Computed values

* tetragonal Cu2 Hg1 S4 Ti1 (space group I-42m), uniaxially strained by +0.75% along [100]: r²SCAN cell volume per atom 20.2 Å³/atom
* triclinic Ag1 Hg1 In1 Te3 (space group P1), Cm-ordered, unlike-pair fraction 71%: HSE calculated bandgap 0.41 eV
* orthorhombic Ga1 N6 Sc2 Y3 (space group Pmm2): MACE-MPA-0 (machine-learned potential) cell volume per atom 13.0 Å³/atom
* triclinic C8 Cr1 Ta4 W1 Zr2 (space group P-1): r²SCAN cell parameter a 5.495 angstrom, cell length b 6.336 angstrom, cell length c 6.336 angstrom, mass per unit volume 11.40 g cm⁻³, average nearest-neighbour interatomic distance 2.192 angstrom, shortest center-to-vertex distance in the Ta coordination polyhedron 2.156 angstrom
* tetragonal Ba1 Co1 Ge2 Pb1 (space group I4mm): GGA-PBEsol density of electronic states g(E) within roughly 0.2 eV on either side of the Fermi level 0.533 states/eV per atom, modulus of rigidity (Hill average) 39.47 GPa, E_VRH 100.7 GPa, stiffness matrix element C11 132.6 GPa, stiffness matrix element C12 44.92 GPa, stiffness matrix element C13 48.79 GPa
* monoclinic C10 F8 (space group P2_1/c): DSH calculated Eg (direct) 5.976 eV
* full-Heusler MnRu2Sb: r2SCAN+SOC density of electronic states g(E) within roughly 0.2 eV on either side of the Fermi level 0.593 states/eV per atom, maximum spin magnetic moment on a single atom 3.741 μB, maximum absolute local orbital moment 0.023 μB; vs measured: ordered moment 4.4 μB (for Mn, neutron diffraction)
* orthorhombic Ag1 S2 Y1 (space group Amm2): r²SCAN mass per unit volume 4.731 g cm⁻³, average nearest-neighbour interatomic distance 2.585 angstrom, cell parameter a 8.234 angstrom, cell length b 10.77 angstrom, cell length c 8.260 angstrom, average first-shell bond length around the Y site 2.709 angstrom
* tetragonal Ga2 Ir1 Zr5 (space group I4/mmm): r²SCAN heat of formation -0.48 eV atom⁻¹
* monoclinic Hf1 Te8 Ti1 Zr2 (space group C2): r²SCAN density of electronic states g(E) within roughly 0.4 eV on either side of the Fermi level 0.332 states/eV per atom
* Ba2HfOS3 (space group Immm), -0.5% biaxial strain in the (001) plane: HSE longest O bond length in the first coordination shell 2.047 angstrom, strain along the (001) plane normal 0.243 %
* PbGe3Si14C2 (space group Pm), +1% biaxial strain in the (100) plane: r²SCAN cell parameter a 6.534 angstrom, cell length b 3.834 angstrom, cell length c 15.87 angstrom, mass per unit volume 3.552 g cm⁻³, average nearest-neighbour interatomic distance 2.251 angstrom, shortest center-to-vertex distance in the Ge coordination polyhedron 2.261 angstrom
* orthorhombic Mg4 Sn3 (space group Immm), at a pressure of 1 GPa: optB88-vdW density of electronic states g(E) within roughly 0.2 eV on either side of the Fermi level 0.394 states/eV per atom
* monoclinic Se8 Sn1 Ti2 Zr1 (space group P2): rev-vdW-DF2 heat of formation -0.95 eV atom⁻¹
* monoclinic Ca6 Li1 N3 Na2 Se3 (space group C2/m), +3% (100) biaxial strain: r²SCAN cell parameter a 10.87 angstrom, cell length b 6.949 angstrom, cell length c 8.275 angstrom, mass per unit volume 3.049 g cm⁻³, average nearest-neighbour interatomic distance 2.447 angstrom, strain along the (100) plane normal -1.528 %
* rhombohedral Au1 S1 Te1 Y1 (space group R-3m), at the lattice parameters of LaAuSTe: rev-vdW-DF2 calculated bandgap 0.00 eV
* C2N2 (space group Pbca): HSE06+D3 calculated Eg (direct) 6.264 eV
* trigonal Ga2 Mg2 S2 Se3 (space group P-3m1): DFT-LDA cell volume per atom 21.6 Å³/atom
* hexagonal Mo1 Ni2 (space group P6_3/mmc): DFT-LDA (remark: doubtful: the average over energy may be far from the value at the Fermi level itself, and can even change the other way) density of electronic states g(E) within roughly 0.4 eV on either side of the Fermi level 1.415 states/eV per atom
* α-SrSiO3, -0.5% (010) biaxial strain: r²SCAN CBM effective mass 0.47 m_e
* rhombohedral Cl3 Ge1 Rb1 (space group R-3): GGA-PBEsol heat of formation -1.34 eV atom⁻¹
* Sr2PtAl (space group R3m): MS-PBEl heat of formation -0.63 eV atom⁻¹
* tetragonal N1 O2 Pb1 Ta1 (space group P4mm), at the lattice parameters of CaTaNO2: r²SCAN calculated bandgap 1.29 eV
* InGaAlSb3 (space group Cm), -3% uniaxial strain along [001]: r²SCAN (remark: without LO-TO splitting) maximum zone-center phonon frequency (no LO-TO splitting) 309 cm-1